Calculated properties

- Cu: r2SCAN V/N 11.4 Å³/atom [lab value: volume = 11.49 Å³/atom (180 K, diffraction)]
- NdV₁₆Ga₁₂ (space group R3m, No. 160): PBE V/N 14.9 Å³/atom
- Sn₄SSe₃ (space group Pm, No. 6): r²SCAN+rVV10 V/N 26.4 Å³/atom
- Au2HgSn (space group P-6m2), at 0.5 GPa: LDA V/N 21.6 Å³/atom
- Sr₂TiNbO₆ (space group P4/mmm, No. 123), under an applied pressure of 9 GPa: PET-OMat-S (machine-learned potential) V/N 12.4 Å³/atom
- WMo₂ReS₈ (space group P6̄m2, No. 187): vdW-DF-C09 V/N 17.2 Å³/atom
- MgZn₃O₄ (space group P3m1, No. 156), biaxially strained by -1% in the (0001) plane: PBEsol+D3 V/N 11.6 Å³/atom
- HgAsSe3 (space group C2/m): PBE+D3(BJ) V/N 25.8 Å³/atom
- CrNbS₄ (space group P6̄m2, No. 187): rev-vdW-DF2 (remark: doubtful) V/N 17.9 Å³/atom
- SrTiO₃ (space group R3m, No. 160): PBEsol V/N 11.8 Å³/atom [lab value: SrTiO3 (Pm-3m): volume = 11.91 Å³/atom (diffraction)]
- HfNiGeSi (space group Pmn2₁, No. 31), biaxially strained by +1.2% in the (010) plane: SevenNet-0 (machine-learned potential) (remark: doubtful: it relaxed to a cell whose proportions differ from the given one's by over 8%) V/N 15.9 Å³/atom
- Sr₂Zr₂Se₃Te₃ (space group Amm2, No. 38): rev-vdW-DF2 V/N 30.5 Å³/atom
- TaNbO₅ (space group Pmm2, No. 25), biaxially strained by -1% in the (001) plane: PBE V/N 12.5 Å³/atom
- Sc₂O₂Se (space group I4/mmm, No. 139), under an applied pressure of 9 GPa: PBEsol V/N 13.4 Å³/atom
- InGaPAs (space group P4̄m2, No. 115), biaxially strained by -1.2% in the (110) plane: GFN1-xTB (tight binding) V/N 24.3 Å³/atom
- Na₂SnPbI₆ (space group P4/mmm, No. 123), under an applied pressure of 3 GPa: PET-OMAD-S (machine-learned potential) V/N 40.6 Å³/atom
- W₃NbS₂Se₆ (space group P3m1, No. 156): PBE+D3(BJ) V/N 19.5 Å³/atom
- HfZrSe2Te2 (space group P-3m1), +1.5% biaxial strain in the (0001) plane: rev-vdW-DF2 V/N 28.1 Å³/atom
- CdZn₄S₅ (space group R3m, No. 160), +1.5% [0001] uniaxial strain: Stillinger-Weber (force field) V/N 20.8 Å³/atom
- SiGe (space group R3̄m, No. 166), biaxially strained by +0.75% in the (0001) plane: PW91 V/N 22.4 Å³/atom
- alpha-V₂O₅, biaxially strained by -3.6% in the (001) plane: MACE-MPA-0+D3(BJ) (machine-learned potential) V/N 13.0 Å³/atom [lab value: unstrained V2O5 (Pmmn): volume = 12.91 Å³/atom (diffraction)]
- KSrVO₄ (space group Pnma, No. 62), biaxially strained by +1.5% in the (100) plane: PET-OMAD-S (machine-learned potential) V/N 15.5 Å³/atom [lab value: unstrained KSrVO4 (Pnma): volume = 15.30 Å³/atom (diffraction)]
- Zr₃TiO₈ (space group I4̄2m, No. 121), biaxially strained by -1% in the (001) plane: PET-OMat-S (machine-learned potential) V/N 11.2 Å³/atom
- LiNbO3-type ZnSnO₃, -2% [112̄0] uniaxial strain: PBEsol V/N 11.2 Å³/atom